First-principles data

Ba2V3O9H (P21/m, #11) by r2SCAN+U -> volume 13.7 Å³/atom [experimental value: volume = 13.62 Å³/atom (293 K, diffraction)]
Li2N8H24Te2 (P-1, #2) by r2SCAN+rVV10 -> volume 9.9 Å³/atom [experimental value: volume = 10.34 Å³/atom (123 K, diffraction)]
La3PN5 (P-1, #2) by r2SCAN+rVV10 -> volume 14.9 Å³/atom
Pd3Pr2P4 (C222, #21) by r²SCAN -> volume 18.5 Å³/atom
alpha-copper pyroarsenate by r²SCAN -> volume 12.6 Å³/atom [experimental value: volume = 12.40 Å³/atom (293 K, diffraction)]
Cu2SnS3 (Cc) by r²SCAN -> volume 20.0 Å³/atom [experimental value: volume = 20.06 Å³/atom (293 K, diffraction)]
SrGaSn (P63/mmc) by r²SCAN -> volume 28.4 Å³/atom [experimental value: volume = 27.91 Å³/atom (diffraction)]
MgSiAsP (Cc) by r²SCAN -> volume 22.1 Å³/atom
PbTlSe2 (Pmmn, #59) by r2SCAN+rVV10 -> volume 27.9 Å³/atom
MoPt2-type Pt2V by r²SCAN -> volume 14.6 Å³/atom [experimental value: volume = 14.39 Å³/atom (diffraction)]
CoRb2F4 (I4/mmm, #139) by r²SCAN -> volume 16.7 Å³/atom
RuLaGe3 (I4mm, #107) by r²SCAN -> volume 19.9 Å³/atom
Al2CaAs2O7 (R32, #155) by r²SCAN -> volume 14.4 Å³/atom
Ga2NiCa (Cmcm, #63) by r²SCAN -> volume 18.0 Å³/atom [experimental value: volume = 18.29 Å³/atom (293 K, diffraction)]
GeV4Te4S4 (F-43m, #216) by r²SCAN -> volume 24.0 Å³/atom
V5MgO10 (P1, #1) by r2SCAN+U -> volume 10.9 Å³/atom